Calculated properties

We ran r2SCAN on CsRbLi2HfSe4 (P2) and found that its calculated bandgap is 3.1 eV.
When In3Sb2 (P-3m1) is calculated with HSE06 (remark: without LO-TO splitting), the highest optical phonon frequency at Γ is 132 1/cm.
When Li2BaSnTe2Se2 (Fmm2) is calculated with r2SCAN, the ΔEf is -1.2 eV atom⁻¹.
We ran rVV10 on Sn2Ge2STe2Se (Pm) and found that its cell volume per atom is 29 Å^3/atom.
When PtTe2 (P-3m1) (-0.5% uniaxial strain along [11-20]) is calculated with r2SCAN+SOC, the cell volume per atom is 26 Å^3/atom. Experiment gives unstrained PtTe2 (P-3m1) a volume of 24.43 Å³/atom (diffraction).
When InGa3SbAs3 (Amm2) is calculated with PBEsol, the lowest ω_opt(Γ) (< 0 if imaginary) is 44.38 1/cm.
We ran MACE-MPA-0 (machine-learned potential) on Pd2AuAgSn (P3m1) and found that its bulk elastic modulus is 89 GPa.
We ran HSE06 on TiRu5Si4 (P4/mmm) and found that its lowest ω_opt(Γ) (< 0 if imaginary) is 60.90 1/cm.
We ran WC on RhNiP (F-43m) (on the lattice of CuNiP) and found that its DOS near EF (about ±0.2 eV) is 0.501 states/eV per atom, its average vF is 4.658 10⁵ m/s and its largest single-site spin moment (m_max) is 0.000 μB.
We ran PBEsol on AlGa3PAs2Sb (P1) and found that its empirical Vickers hardness estimate is 6.089 GPa, its polycrystalline longitudinal sound velocity is 5.045 km/s, its vt (polycrystal) is 2.906 km/s and its Debye temperature from elastic constants is 335.8 K.
When BaTiN2 (I-42d) (at 10 GPa) is calculated with r2SCAN+SOC, the cell volume per atom is 16 Å^3/atom.
We ran PBEsol on Sr3PbSe4 (P4/mmm) and found that its lowest ω_opt(Γ) (< 0 if imaginary) is 35.15 1/cm.
We ran PBEsol on cubic BaF2 (Fm-3m) (started as fluorite) and found that its ΔEf is -3.9 eV atom⁻¹. As measured, it has a formation enthalpy of -1207.1 kJ/mol, or -4.1703 eV/atom (298 K).
We ran SOGGA on In2Se (R-3m) and found that its DOS near EF (about ±0.2 eV) is 0.351 states/eV per atom.
We ran PBEsol on Ag2SrCdCl6 (R3) and found that its elastic modulus C33 is 49.96 GPa, its elastic modulus C44 is 8.76 GPa, its Poisson's ratio (Voigt–Reuss–Hill average) is 0.413, its polycrystalline longitudinal sound velocity is 3.546 km/s, its vt (polycrystal) is 1.365 km/s and its Debye temperature from elastic constants is 157.7 K.
We ran PET-OMat-S (machine-learned potential) on orthorhombic PdSi (-3.6% biaxial strain in the (100) plane) and found that its lowest ω_opt(Γ) (< 0 if imaginary) is 83.53 1/cm.
We ran HSE06 on YNiAuZn (R3m) (+2.25% biaxial strain in the (0001) plane) and found that its cell volume per atom is 19 Å^3/atom.
When InGa4P3As2 (R3m) (+1.5% uniaxial strain along [11-20]) is calculated with HSE06, the calculated bandgap is 1.5 eV.
When ScZrNi4Al2 (P-6m2) is calculated with HSE06, the bulk elastic modulus is 140 GPa.
When kesterite-type Cu2ZnSnSe4 (+1% biaxial strain in the (001) plane) is calculated with PET-MAD-S 1.6 (machine-learned potential), the average lattice thermal conductivity at 300 K is 5.123 W/m·K, the lattice thermal conductivity κ⊥ (normal to c) at 300 K is 5.129 W/m·K, the κph ∥ c at 300 K is 5.111 W/m·K and the average lattice thermal conductivity of the isotopically pure crystal at 300 K is 5.171 W/m·K. Measurements on unstrained Cu2ZnSnSe4 (I-4) find a thermal conductivity of 3.2 W/(m K) and a thermal conductivity of 3.3 W/(m K) (300 K).
When CaMgGe (F-43m) is calculated with TPSS (remark: doubtful), the reciprocal of the direction-averaged inverse hole effective mass is 1.056 m0.
We ran PBEsol on PtRh3 (Pm-3m) and found that its DOS near EF (about ±0.2 eV) is 1.530 states/eV per atom, its average vF is 4.205 10⁵ m/s, its direction-averaged Drude plasma frequency is 9.399 eV and its (ρλ)_avg over directions is 3.302 10⁻¹⁶ Ω m².
We ran HSE06 on SrLiZn2Ga (Imm2) and found that its calculated bandgap is 0.0 eV.
When MoCo3 (I4/mmm) is calculated with PBEsol, the lowest ω_opt(Γ) (< 0 if imaginary) is 201.1 1/cm.
When Nb3TiRh2 (P4mm) is calculated with MS-B86bl, the cell volume per atom is 16 Å^3/atom.
When SrHfIrAl (F-43m) is calculated with PBEsol, the reciprocal of the direction-averaged inverse hole effective mass is 0.305 m0.
When YCd2BiO6 (R3) is calculated with HSE06, the calculated bandgap is 2.7 eV.
When NaScTiPbO6 (R3) is calculated with MACE-MPA-0 (machine-learned potential), the ΔEf is -2.4 eV atom⁻¹.
We ran Stillinger-Weber (force field) on CdZn4S3Te2 (R3m) and found that its cell volume per atom is 24 Å^3/atom.
We ran LDA on Si2GeC (P-4m2) (remark: doubtful: the cell and its end members may not have kept one structure) and found that its excess enthalpy over a mechanical mixture of F-43m SiC and F-43m SiGe is 419.4 meV atom⁻¹.
When Mg2PtRhCu4 (I4/mmm) is calculated with PET-OMat-S (machine-learned potential), the bulk elastic modulus is 125 GPa.
When Fe2Co2PtNi (P4/mmm) is calculated with RPA@PBEsol (remark: doubtful: it includes the strain energy of another functional's geometry), the ΔEf is -0.1 eV atom⁻¹.